Simulation summary

1. Sr2ScNbO6 (space group P4/mmm): PBEsol density 5.167 g/cm³, mean distance to the nearest neighbour 2.126 Å
2. NbP (space group P-6m2): PBE density 6.423 g/cm³, mean distance to the nearest neighbour 2.545 Å, lattice constant a 3.328 Å, lattice constant c 3.338 Å, mean distance from the P site to its 6 nearest neighbours 2.545 Å; vs experimental value: NbP (tetragonal, I41md): density = 6.5 g/cm³ (298 K)
3. PtMnO2 (space group P4/mmm): PBE density 9.976 g/cm³, mean distance to the nearest neighbour 2.267 Å, lattice constant a 3.205 Å, lattice constant c 4.569 Å, mean distance from the Pt site to its 6 nearest neighbours 2.273 Å
4. Ga2TaNbN4 (space group P-6m2): PBE density 9.519 g/cm³, mean distance to the nearest neighbour 2.147 Å, lattice constant a 2.985 Å, lattice constant c 10.61 Å, mean distance from the Ga site to its 6 nearest neighbours 2.119 Å
5. rock-salt AgCl (space group Fm-3m): PBEsol density 5.867 g/cm³, mean distance to the nearest neighbour 2.727 Å, lattice constant a 5.454 Å, mean distance from the Ag site to its 6 nearest neighbours 2.727 Å; vs experimental value: density = 5.55 g/cm³ (chlorargyrite), a = 5.55 Å (cubic)
6. Sc3GaO6 (space group R3): PBE density 4.367 g/cm³, mean distance to the nearest neighbour 2.024 Å, lattice constant a 5.287 Å, lattice constant c 14.16 Å, mean distance from the Sc site to its 6 nearest neighbours 2.137 Å
7. B2 AuCd: PBEsol (remark: doubtful) density 14.02 g/cm³; vs experimental value: AuCd (trigonal, P31m): density = 14.02 g/cm³ (298 K, X-ray density, X-ray diffraction)
8. theta-Al2O3 (space group C2/m): PBEsol density 3.591 g/cm³, mean distance to the nearest neighbour 1.792 Å, lattice constant a 11.81 Å, lattice constant b 2.921 Å, lattice constant c 5.637 Å, β of the conventional cell 104.1 °; vs experimental value: density = 3600 kg/m³ (θ, approximate value), a = 11.854, b = 2.904, c = 5.622 Å (neutron powder diffraction, on the paper's own axes)
9. Al2PAs (space group R3m): PBEsol density 3.064 g/cm³, mean distance to the nearest neighbour 2.393 Å, lattice constant a 3.942 Å, lattice constant c 19.32 Å, shortest distance from Al to another atom 2.371 Å
10. Mg2Cd4Se3Te3 (space group P3m1): PBEsol density 5.081 g/cm³, mean distance to the nearest neighbour 2.659 Å, lattice constant a 4.418 Å, lattice constant c 21.61 Å, mean distance from the Cd site to its 4 nearest neighbours 2.716 Å
11. GeSiO4 (space group P-4m2), at 5 GPa: PBEsol density 4.541 g/cm³, mean distance to the nearest neighbour 1.710 Å
12. BaSrZr2O6 (space group P4/mmm), P4/mmm chemical order, 67% hetero-pairs: PBEsol density 5.815 g/cm³, mean distance to the nearest neighbour 2.249 Å
13. Nb4CN3 (space group Amm2), Amm2 atomic arrangement: LDA density 8.332 g/cm³, mean distance to the nearest neighbour 2.203 Å
14. Ta4GeC3 (space group P-43m): PBE density 10.55 g/cm³, mean distance to the nearest neighbour 2.164 Å, lattice constant a 5.079 Å, mean distance from the Ta site to its 3 nearest neighbours 2.108 Å
15. HfCoPtSi2 (space group I-4m2): PBEsol density 11.38 g/cm³, mean distance to the nearest neighbour 2.416 Å, lattice constant a 3.777 Å, lattice constant c 9.994 Å, mean distance from the Pt site to its 4 nearest neighbours 2.333 Å
16. TiCrN2 (space group P3m1): PBEsol density 5.985 g/cm³, mean distance to the nearest neighbour 2.052 Å, lattice constant a 2.963 Å, lattice constant c 14.00 Å